crystal, space group, case, method, computed energy band gap [eV], measured
Ba3Mg2Ta3Sb10, "Amm2, orthorhombic", lattice fixed to that of Ba3Mg2Zr3Sb10, DFT (PBE), 0.0, -
MnCd4S5, "P3m1, trigonal", -, PBE0, 2.4, -
MgAl2O4 spinel, -, -, SCAN, 6.1, -
KCaCO3F, P-6m2, "+2% biaxial strain in the (0001) plane, other dimensions held", HSE06@PBE, 6.1, -
bcc Ta, -, -, AM05, 0.0, "band gap 0 eV (a metal, no gap)"
SbB3N2P2, "Pm, monoclinic", under 20 GPa pressure, r²SCAN+rVV10, 0.0, -
Hg3S2Se, "P3m1, trigonal", under 4 GPa pressure, PBE0, 0.6, -
AgNO3, "R3c, rhombohedral", "+2% [0001] uniaxial strain, lateral dimensions fixed", DFT-LDA, 1.5, -
MoSeTe, "P-6m2, hexagonal", -, MS2, 0.5, -
Al4PAs3, "Pmm2, orthorhombic", +3% equibiaxial strain in (001), DFT (PBEsol), 1.0, -
Rb2AgYCl6, "Fm-3m, cubic", lattice fixed to that of Rb2AgSbCl6, DFT (r2SCAN), 4.3, -
tetragonal PbO, -, -, LDA (VWN), 1.3, "band gap 1.94 eV (an indirect gap, at 300 K, by optical absorption, on a single crystal)"
ZnInAlO4, "Imma, orthorhombic", -, DFT (PBEsol), 2.1, -
Ga2BAs3, "Imm2, orthorhombic", -, HSE06@PBE, 1.1, -
NaLi2F3, "I4/mmm, tetragonal", -, HSE06@PBE, 9.5, -
SiGe5N8, "Pm, monoclinic", +1.5% equibiaxial strain in (001), HSE06@PBE, 3.9, -